When YLaAgCu (space group F-43m) is calculated with r²SCAN+SOC, the average DOS within approximately ±0.2 eV of the Fermi level is 0.674 states/eV per atom.
We ran PBEsol on Zn2HgAsI3 (space group Pm) (+2.4% biaxial strain in the (010) plane, other dimensions held) and found that its energy relative to the unstrained structure is 4.420 meV per atom and its avg. in-plane stress (+ = tension) is 0.825 GPa.
We ran MS1 on KAuH2 (space group Immm) and found that its hole effective mass mh* harmonically averaged over directions is 0.540 m_0.
When Ta4Rh3 (space group P6/mmm) is calculated with PET-OMat-S (machine-learned potential) (remark: without LO-TO splitting), the top zone-centre optical mode is 315 1/cm.
When Mg4ZnO5 (space group I4/mmm) is calculated with PBEsol, the hole effective mass mh* harmonically averaged over directions is 0.828 m_0, the modulus of rigidity (Hill average) is 113.5 GPa, the E_Hill is 277.3 GPa, the elastic stiffness coefficient c11 is 328.3 GPa and the elastic stiffness coefficient c12 is 63.82 GPa.
When TiGeSi (space group P4/mmm) is calculated with PBEsol, the ρ0λ along c is 9.302 10⁻¹⁶ Ω m².
We ran HSE06 on Cd2SnO4 (space group Pbam) (+2.25% uniaxial strain along [001], other dimensions held) and found that its computed VBM–CBM gap is 1.96 eV.
In experiments on NaAlI4 (Pnma), the volume is 41.29 Å³/atom (diffraction). When NaAlI4 (space group I-4) is calculated with r²SCAN+D3(BJ) (remark: doubtful: it relaxed to a cell whose proportions differ from the given one's by over 8%), the volume per atom is 44.2 Å3/atom.
We ran LDA on WTiSe3Te (space group P3m1) and found that its average DOS within approximately ±0.4 eV of the Fermi level is 0.396 states/eV per atom.
We ran optB86b-vdW on Ge2BiInSe5 (space group Cm) (remark: doubtful: it includes the strain energy of another functional's geometry) and found that its enthalpy of formation is -0.30 eV atom⁻¹.
We ran r2SCAN on W2GeSi3 (space group P4mm) and found that its resistivity ρ at 300 K is 13.0 micro-ohm cm.
We ran r²SCAN+SOC on GaAl3Sb4 (space group Pmm2) and found that its volume per atom is 29.3 Å3/atom.
When SrMgZn2H7F (space group Amm2) is calculated with HSE06, the volume per atom is 11.3 Å3/atom.
When antiperovskite Mg3NAs is calculated with r²SCAN+SOC, the enthalpy of formation is -0.89 eV atom⁻¹.
We ran HSE06 on AlGe2Sb (space group I-42d) (-0.8% biaxial strain in the (001) plane) and found that its computed VBM–CBM gap is 0.77 eV.
When ZrRhAuZn (space group I-4m2) is calculated with HSEsol, the computed VBM–CBM gap is 0.00 eV.
When HfRhP (space group P-62m) is calculated with LDA (remark: doubtful: it includes the strain energy of another functional's geometry), the enthalpy of formation is -1.28 eV atom⁻¹.
We ran HSE06 on B2Al2NP3 (space group C2) and found that its unit-cell edge length a is 10.11 Å, its unit-cell parameter b is 4.835 Å, its lattice parameter c is 4.851 Å, its theoretical density is 2.865 g/cc, its mean distance to the closest neighbouring atom is 1.841 Å and its conventional unit-cell parameter β is 116.9 deg.
When AgCuO2 (space group C2/m) is calculated with r2SCAN, the computed VBM–CBM gap is 0.00 eV.
We ran r2SCAN on AgGaSe2O8 (space group C2/m) (-2% biaxial strain in the (001) plane) and found that its energy relative to the unstrained structure is 4.919 meV per atom and its avg. in-plane stress (+ = tension) is -3.024 GPa.
When CaMgScAg3 (space group I4/mmm) is calculated with HSE06, the computed VBM–CBM gap is 0.00 eV.
We ran LMBJ on BaGaInS4 (space group P4/nbm) and found that its conduction-band effective mass is 0.48 m_0.
In the lab, GaAs (F-43m) shows a formation enthalpy of -17 kcal/mol (298 K). We ran RPA@r²SCAN on ZB GaAs and found that its enthalpy of formation is -0.44 eV atom⁻¹.
When Sc2ZrPdPt2 (space group C2/c) (+2% biaxial strain in the (001) plane) is calculated with r2SCAN, the average DOS within approximately ±0.4 eV of the Fermi level is 0.483 states/eV per atom, the energy relative to the unstrained structure is 10.70 meV per atom and the avg. in-plane stress (+ = tension) is 4.502 GPa.
We ran PET-MAD-S 1.6 (machine-learned potential) on InAl5P4Sb2 (space group P3m1) and found that its elastic stiffness coefficient c44 is 30.92 GPa, its ν (Hill average) is 0.284, its Vickers hardness HV from an empirical formula is 5.041 GPa, its polycrystalline longitudinal sound velocity is 5.576 km s⁻¹, its transverse sound velocity vt of the polycrystalline aggregate is 3.061 km s⁻¹ and its Debye temperature derived from elastic moduli is 352.4 K.
When Pb3Zn2Te5 (space group I-4m2) is calculated with PBE0, the computed VBM–CBM gap is 1.31 eV.
When In3Ga3AlSb7 (space group R3m) is calculated with PET-MAD-S 1.6 (machine-learned potential), the volume per atom is 31.6 Å3/atom.
When CaYAg2Ge2 (space group P-3m1) is calculated with PBEsol, the elastic stiffness coefficient c33 is 72.61 GPa, the elastic stiffness coefficient c44 is 37.77 GPa, the ν (Hill average) is 0.243, the polycrystalline longitudinal sound velocity is 4.342 km s⁻¹, the transverse sound velocity vt of the polycrystalline aggregate is 2.529 km s⁻¹ and the Debye temperature derived from elastic moduli is 302.7 K.
When Ni2In2Ge (space group P-3m1) is calculated with LDA (remark: doubtful: it includes the strain energy of another functional's geometry), the enthalpy of formation is -0.22 eV atom⁻¹.
We ran PBEsol on Ag2P2O7 (space group C2/m) and found that its Debye temperature derived from elastic moduli is 363.9 K.
We ran BEEF-vdW on Sc2AuAl3 (space group R-3m) and found that its enthalpy of formation is -0.57 eV atom⁻¹.
When Rb2TaMnF6 (space group Fm-3m) is calculated with r2SCAN, the volume per atom is 15.8 Å3/atom.